First-principles data

NaBiS2 [#166]
functional: HSE06 with spin-orbit coupling
computed E_gap: 1.5 eV
experimental value: NaBiS2 (alloy, Fm-3m): band gap = 1.4 eV (nanostructure, optical absorption)

BaSr2VO5 [I4/mcm]
functional: HSE
computed E_gap: 2.5 eV

Zr3RuOs2B3 [#51]
functional: r²SCAN
computed E_gap: 0.0 eV

Ag2MgSnSe4 [#82]
functional: HSE
computed E_gap: 1.3 eV

Mn5GeB2 [#140]
functional: r²SCAN
computed E_gap: 0.0 eV

ordered CuAl5Te0.2S7.8 [#1]
functional: r2SCAN+rVV10
computed E_gap: 1.8 eV

Al2Te3 [#9]
functional: HSE
computed E_gap: 2.2 eV
experimental value: Al2Te3 (phase not stated): band gap = 2.4 eV

Bi2Ti5O13 [#2]
functional: HSE
computed E_gap: 3.5 eV

ordered In0.75Ga0.25N [#121]
functional: HSE06+D3
computed E_gap: 1.1 eV

TaMoS3 [#11]
functional: r²SCAN
computed E_gap: 0.0 eV

BaCa2O3 [P-3m1]
functional: HSE
computed E_gap: 3.9 eV

RbSc3Ti3N7 [R3m]
functional: r²SCAN
computed E_gap: 0.0 eV

YTa3O9 [#26]
functional: HSE
computed E_gap: 4.7 eV

CaAl3 [#194]
functional: r2SCAN+rVV10
computed E_gap: 0.0 eV

BaSiF6 [R-3m]
functional: HSE
computed E_gap: 10.3 eV

Ba2PbHfO6 [Fm-3m]
functional: HSE
computed E_gap: 3.9 eV

Ag2AuTaTe4 [#111]
functional: HSE06 with spin-orbit coupling
computed E_gap: 1.5 eV

LiTaO2 [#194], start: HSE06
functional: G0W0 from HSE06 with spin-orbit coupling
computed E_gap: 2.8 eV

SeO2 [#19]
functional: G0W0 with spin-orbit coupling
computed E_gap: 5.5 eV

Mg2RhCuSb2 [P-4m2]
functional: r2SCAN+rVV10
computed E_gap: 0.0 eV

LiLa2NbO6 [P21/c]
functional: HSE
computed E_gap: 5.1 eV

Ge9Se16F4 [#1]
functional: HSE
computed E_gap: 2.5 eV

Na2Li2Zn3S5 [R3m]
functional: HSE
computed E_gap: 3.1 eV

CsThAgPo3 [#63]
functional: r2SCAN+rVV10
computed E_gap: 1.3 eV

HfRu3 [Cmcm]
functional: r²SCAN
computed E_gap: 0.0 eV

RhVO4 [#63]
functional: DD-r2SCANH with spin-orbit coupling
computed E_gap: 2.2 eV

Cd2ZnSe3 [#62]
functional: r2SCAN+rVV10
computed E_gap: 1.4 eV
experimental value: Cd2ZnSe3 (alloy, P63mc): band gap = 1.99 eV (295 K, photoluminescence)

ordered GaTe0.25Se0.75 [#156]
functional: HSE
computed E_gap: 1.4 eV

CsTmZrSe4 [#2]
functional: HSE
remark: 4f levels left out
computed E_gap: 2.0 eV

ZnIn2GeN4 [#82]
functional: DD-RSH-CAM with spin-orbit coupling
computed E_gap: 1.6 eV

TaGeAs [#129]
functional: r²SCAN
computed E_gap: 0.0 eV

K8PdI6 [#225]
functional: HSE
computed E_gap: 1.8 eV